Computed values

tetragonal SrCuSeF [P4/nmm] by HSEsol => V/N 17.7 A^3/atom; vs observed: volume 18.25 Å³/atom (diffraction)
L12 Pt3Sn [Pm-3m] by DFT-PBE => density ρ 17.46 g/cm3, energy relative to competing phases -84 meV atom⁻¹, crystal binding energy relative to isolated atoms 5.32 eV atom⁻¹, total density of states (TDOS) at E_F 0.33 per eV per atom